[GGA-PBEsol] CaCo2SnO6 (space group R32, No. 155): unit-cell parameter a = 5.263 angstrom, c = 12.25 angstrom, mass density = 6.317 g/cm3, mean nearest-neighbour (NN) spacing = 1.940 angstrom, minimum distance from Sn to its nearest neighbors = 2.071 angstrom, longest Sn bond length in the first coordination shell = 2.071 angstrom
[r²SCAN] Tl3AsO3 (space group R3m, No. 160): V/N = 21 Å³/atom
[PBE+D3(BJ)] 3R-MoSe2 (space group R3m), +2% biaxial strain in the (0001) plane (remark: without LO-TO splitting): highest-frequency Γ mode without LO–TO splitting = 340 cm⁻¹; vs experimental value: MoSe2 (bilayer, P63/mmc): highest zone-centre phonon 354 cm⁻¹ (few layers, 2 layers, 4 K, near-resonant Raman)
[GGA-PBE] Ni8Ge5Si3 (space group Pm), +1.5% shear strain between [100] and [010]: mean nearest-neighbour (NN) spacing = 2.327 angstrom, minimum distance from Ge to its nearest neighbors = 2.346 angstrom, longest Ge bond length in the first coordination shell = 2.838 angstrom
[GGA-PBEsol] InSbNi2O6 (space group R3, No. 146), +1% biaxial strain in the (0001) plane: V/N = 11 Å³/atom
[PBE+U] CuSnF6 (space group R-3, No. 148): density of states N(E) averaged over approximately E_F ± 0.2 eV = 0.479 states/eV per atom, spin polarization P close to the Fermi level = -100 %, largest local magnetic moment (spin contribution) = 0.796 Bohr magnetons
[GGA-PBE] ordered Sn0.5Si0.5O2 (space group I-4m2, No. 119): electron effective mass = 0.28 m_e
[PBE+D3(BJ)] rock-salt lithium bromide: V/N = 20 Å³/atom; vs experimental value: volume 20.81 Å³/atom (diffraction)